First-principles data

Formula & Space group & Theory & Result & experimental value \\
\hline
CaZrSi2O7 & C2 & r2SCAN meta-GGA & bulk modulus K 147 GPa & - \\
NiTi$_7$(CO$_3$)$_{16}$ & P$\bar{1}$ & r2SCAN meta-GGA & formation energy -1.85 eV atom⁻¹ & - \\
CuGe$_2$P$_3$ & Cc & HSE06 hybrid DFT & calculated minimum direct band gap 1.13 eV; calculated E$_g$ (with SOC) 0.65 eV & CuGe2P3 (E1, F-43m): optical gap = 0.9 eV (powder, 300 K, diffuse reflection); CuGe2P3 (phase not stated): band gap = 0.9 eV (298 K) \\
SrCeN$_2$ & R$\bar{3}$m & r2SCAN meta-GGA & shear modulus of elasticity 64 GPa; Young's modulus E 163 GPa & - \\
Na$_2$Sn$_3$O$_7$ & Pnma & r2SCAN meta-GGA & magnetic moment per atom 0.00 μB/atom & - \\
3R-TaSe2 & R3m & r2SCAN+rVV10 & atomic volume 22.3 Å³/atom & TaSe2 (P63/mmc): volume = 21.58 Å³/atom (diffraction) \\
PtICl & P$\bar{1}$ & r2SCAN+rVV10 & density 6.91 g/cm³; decomposition energy (negative if stable) 50 meV per atom; cohesive energy 3.31 eV atom⁻¹ & - \\
Nb$_2$Mn$_3$Al & P6$_3$/mmc & r2SCAN meta-GGA & atomic volume 14.8 Å³/atom & - \\